Computed values

* PdNiSi2 in Pmn21, +1% uniaxial strain along [001]: DFT-PBEsol cell volume per atom 13.3 Å³ per atom
* ordered Hf0.5Zr0.5GeO4 in P422, No. 89, biaxial ε∥ = +2.4%, (001) plane: DFT-PBEsol cell volume per atom 10.5 Å³ per atom
* ZnHgCdS3 in P3m1, No. 156: Stillinger-Weber (force field) cell volume per atom 23.1 Å³ per atom
* orthorhombic lithium indium diselenide: DFT-r2SCAN cell volume per atom 26.4 Å³ per atom
* ordered Hf0.25Zr0.5Ti0.25O2 in P-42m, No. 111, biaxial ε∥ = +1.5%, (001) plane: PET-OMat-S+D3(BJ) (machine-learned potential) cell volume per atom 11.1 Å³ per atom
* ordered In0.75Ga0.25Se in P3m1, No. 156, biaxial ε∥ = -2%, (10-10) plane: MACE-MPA-0+D3(BJ) (machine-learned potential) cell volume per atom 28.0 Å³ per atom
* zinc-blende mercury telluride: DFT-PBEsol (remark: doubtful) cell volume per atom 34.5 Å³ per atom; vs lab value: volume 33.50 Å³/atom (diffraction)
* body-centered tetragonal indium: DFT-r2SCAN cell volume per atom 26.4 Å³ per atom; vs lab value: volume 25.49 Å³/atom (diffraction)
* titanium diselenide (TiSe2) in P42/nmc, No. 137: DFT-PBE cell volume per atom 21.6 Å³ per atom; vs lab value: TiSe2 (P-3m1): volume 21.60 Å³/atom (diffraction)
* sodium hexafluoroindate (Na3InF6) in Fm-3m, No. 225: DFT-PBEsol cell volume per atom 15.1 Å³ per atom
* MgBaGe in P4/nmm, No. 129: DFT-PBE cell volume per atom 29.1 Å³ per atom; vs lab value: volume 28.42 Å³/atom (diffraction)
* orthorhombic zinc germanium nitride: CHGNet 0.3.0 (machine-learned potential) cell volume per atom 11.7 Å³ per atom; vs lab value: volume 11.40 Å³/atom (diffraction)
* HfZn4SiO8 in I-4, No. 82: SevenNet-0 (machine-learned potential) cell volume per atom 13.0 Å³ per atom
* cubic perovskite lead metastannate: PET-MAD-S 1.6 (machine-learned potential) cell volume per atom 13.6 Å³ per atom; vs lab value: PbSnO3 (Fd-3m): volume 15.39 Å³/atom (diffraction)
* WO3 in Pm-3m, -1% uniaxial strain along [110]: PET-OMAD-S (machine-learned potential) cell volume per atom 13.7 Å³ per atom; vs lab value: unstrained WO3 (P21/c): volume 13.24 Å³/atom (diffraction)
* Ga4B3P7 in Cm, +1.5% uniaxial strain along [001]: PET-OMAD-S (machine-learned potential) cell volume per atom 16.1 Å³ per atom